Ba2Cu2Cd2S5 (C2/m): theory against experiment

Band gap. Calculations give 1.19 eV with PBEsol, 1.02 eV with optB88-vdW, 2.72 eV with DD-RSH-CAM, 1.44 eV with r2SCAN+SOC, 1.70 eV with mBEEF, 1.89 eV with DD-r2SCANH with spin-orbit coupling, 2.71 eV with DD-RSH-CAM+SOC, 1.23 eV with SG4, 0.99 eV with LDA, 1.49 eV with r2SCAN, 1.20 eV with LDA+U, 2.16 eV with HSE06, 1.55 eV with r2SCAN+D4 and 2.67 eV with HISS+SOC. Experiment gives 2.21 eV (UV-vis diffuse reflectance).